compound & symmetry & case & expt. & functional & remark & result \\
\hline
Hf$_3$TaC & Pm-3m & - & - & LDA+SOC & - & formation energy -0.21 eV atom⁻¹ \\
γ-CuBr & F-43m & - & volume 23.03 Å³/atom (diffraction) & PBEsol+SOC & - & V/N 21.8 Å³/atom \\
Cu$_2$Hg$_2$In$_2$TeS$_5$ & P1 & - & - & PET-OMAD-S (machine-learned potential) & without LO-TO splitting & top zone-centre optical mode 312 cm-1 \\
MgHgZn$_2$Te$_4$ & I-42m & - & - & DFT-PBEsol & - & electron effective mass 0.08 m_e \\
Cd$_2$Zn$_2$Se$_3$Te & C2 & - & - & DFT-PBEsol & - & polycrystalline shear wave velocity 1.893 km/s; θ$_D$ from elastic constants 212.4 K \\
Cu2ZnSiS2Se2 & Fmm2 & -1% biaxial strain in the (001) plane & - & SCAN+rVV10 & - & theoretical electronic band gap 1.18 eV \\
ordered Ta$_{0.5}$Nb$_{0.5}$Mo & Fm-3m & - & - & DFT (LDA) & - & formation energy -0.16 eV atom⁻¹ \\
LaHfGe & P4/nmm & - & - & r²SCAN+SOC & - & V/N 25.2 Å³/atom \\
copper(II) metasilicate & Pmma & - & - & PBEsol+D3(BJ) & not the ground state & maximum atom-resolved spin moment 0.645 μB \\
BaSrSn2Se4 & P2/m & - & - & OFR2 & doubtful & harmonic mean of the directional hole effective masses 0.316 m_e \\
Zn$_3$PCl$_2$I & Pm & - & - & MACE-MPA-0+D3(BJ) (machine-learned potential) & - & formation energy -0.79 eV atom⁻¹ \\
AuCu$_2$PSe$_4$ & I-42m & - & - & PBEsol+D4 & - & formation energy -0.03 eV atom⁻¹ \\